First-principles data

With PBE, we obtain for yttrium oxide (Y2O3) (P-3m1) (using the La2O3 cell parameters) an electron effective mass of 0.38 m0.

With GW (G0W0 from PBE), we obtain for brucite MgH2O2 (+1% uniaxial deformation along [11-20]) a calculated E_g^dir of 7.400 eV.

Calculations on L12 AuCu3 with PBEsol yield a Poisson's ratio (Hill) of 0.350, an aggregate compressional wave velocity V_P of 4.431 km/s, a polycrystalline transverse sound velocity of 2.131 km/s and a θ_D from the mean sound velocity of 304.8 K. Experimentally, AuCu3 (Pm-3m) has a Debye temperature of 284 K.

Calculations on LaCo2B2 (I4/mmm) (+1% uniaxial deformation along [001]) with PBEsol yield a frequency of the lowest Γ-point optical mode (negative values denote imaginary frequencies) of 123.8 cm^-1, an ab-plane electron-phonon resistivity at room temperature of 25.00 μΩ cm, a phonon-limited electrical resistivity ρ_c at room temperature of 16.27 μΩ cm, a total EPC strength λ of 0.327 and an electron MFP at room temperature of 7.186 nm. In experiments on unstrained LaCo2B2 (I4/mmm), the resistivity is 70 μΩ cm (polycrystal, 300 K, DC four-probe).

With PBEsol, we obtain for CoGa3 (P4/mmm) (using the CoAl3 cell parameters) a mean distance to the closest neighbouring atom of 2.524 Å and an average distance from the Ga site to its first coordination shell of 2.773 Å.

With PBEsol, we obtain for thallium iodide (TlI) (Fm-3m) a Poisson's ratio (Hill) of 0.323, an aggregate compressional wave velocity V_P of 2.048 km/s, a polycrystalline transverse sound velocity of 1.047 km/s and a θ_D from the mean sound velocity of 101.7 K. As measured, TlI (Cmcm) has a Debye temperature of 103 K (polycrystal, calorimetric, specific heat at 1.7-20 K).

Calculations on bcc niobium (-3% uniaxial deformation along [110]) with r2SCAN yield a density of 8.585 g/cm^3, a mean distance to the closest neighbouring atom of 2.808 Å, a shortest Nb–neighbor distance in the first coordination shell of 2.808 Å, a largest Nb–ligand distance in the first coordination shell of 2.910 Å and a mean ε_trans of 1.469 %. Measurements on unstrained Nb (bcc, Im-3m) find a density of 8.6 g/cm³ (293 K).

With HSE06@PBE, we obtain for YAlN2 (P3m1) a calculated E_g of 2.90 eV.

Calculations on VNbCN (P3m1) with PBE yield a N(E) within ~0.2 eV of E_F of 0.511 states/eV per atom and a ⟨v_F⟩ of 3.652 10⁵ m/s.

Calculations on TiCuAl2 (P4/mmm) with r2SCAN yield a θ_D from the mean sound velocity of 569.5 K.

Calculations on laurite (ruthenium disulfide) with GW (G0W0 from PBE) yield a calculated E_g^dir of 0.751 eV. Experiment gives it a smallest direct gap of 1.85 eV.

With PBEsol, we obtain for BV2 (P-3m1) an E_f of -0.18 eV atom⁻¹.